First-principles data

With r²SCAN, we obtain for monoclinic Si2GeO6 [C2] (+1.6% biaxial strain in the (001) plane) an average electron effective mass of 0.53 m0. Calculations on InAlSb2 [P-4m2] (at 4 GPa) with r²SCAN (remark: without LO-TO splitting) yield a highest optical phonon frequency at Γ of 334 cm⁻¹. Calculations on orthorhombic MnFe2 [Cmmm] (+1.5% biaxial strain in the (001) plane, other dimensions held) with revPBE yield a magnetic moment of 1.8 μ_B/atom. Calculations on RuCo2Si6 [I4/mmm] with PET-OMat-S (machine-learned potential) yield a volume of 14 Å^3/atom. Calculations on tetragonal Ca2ZrVO6 [P4/mmm] with PBEsol yield a computed VBM–CBM gap of 0.0 eV. With rigid-ion Morse (force field), we obtain for hexagonal Gd2O3 [P-3m1] (-4.5% uniaxial strain along [1-100]) (remark: without LO-TO splitting) a highest optical phonon frequency at Γ of 493 cm⁻¹. Experimentally, unstrained Gd2O3 (Ia-3) has a highest zone-centre phonon of 569 cm⁻¹ (powder, Raman). Calculations on tetragonal GeZrO4 [P-4m2] with PBEsol yield a volume of 11 Å^3/atom. When GeZrO4 (I41/a) is measured, the volume is 10.41 Å³/atom (diffraction). Calculations on Fe3Co3Si2 [R3m] (+1% biaxial strain in the (0001) plane) with MS2 yield a magnetic moment of 1.4 μ_B/atom. When unstrained Fe1.5Co1.5Si (alloy, Fm-3m) is measured, the saturation moment per atom is 1.405 μB (1.8 K, SQUID magnetometry). With PET-OMat-S (machine-learned potential), we obtain for tetragonal TaW2N3 [I4/mmm] a K_0 of 285 GPa. With SevenNet-l3i5+D3(BJ) (machine-learned potential), we obtain for tetragonal NaLaSn2O6 [I-42m] a lowest zone-centre optic mode frequency (negative when imaginary) of -138.5 cm⁻¹. With PET-OMAD-S (machine-learned potential), we obtain for tetragonal K3Cl2Br [I4/mmm] (+3% uniaxial strain along [110], other dimensions held) a strain energy per atom of 3.074 meV atom⁻¹ and a uniaxial stress σ (positive in tension) of 0.949 GPa. With r2SCAN+rVV10, we obtain for tetragonal MgSn5O6 [P4mm] (+1.5% biaxial strain in the (001) plane, other dimensions held) an average electron effective mass of 0.39 m0. With PBE, we obtain for PbBi [Fm-3m] (remark: doubtful: the k-mesh, or the interpolation on it, may be too coarse) a density of electronic states g(E) within roughly 0.2 eV on either side of the Fermi level of 0.779 states/eV per atom and an average Fermi velocity of 12.28 10⁵ m/s. Calculations on rhombohedral NaYF4 (sodium yttrium fluoride) [R-3m] with PBE (remark: doubtful) yield a hole eff. mass (directional harmonic avg.) of 2.226 m0. Calculations on MnFeCo6 [P4/mmm] with r²SCAN yield a density of electronic states g(E) within roughly 0.2 eV on either side of the Fermi level of 0.687 states/eV per atom, a spin polarisation near the Fermi level of -28.68 % and a largest single-site spin moment (m_max) of 2.914 μB. With MACE-MPA-0 (machine-learned potential), we obtain for gahnite (zinc aluminate) (+1.5% biaxial strain in the (001) plane) a strain energy per atom of 3.496 meV atom⁻¹ and a mean in-plane normal stress in the tension-positive convention of 3.751 GPa.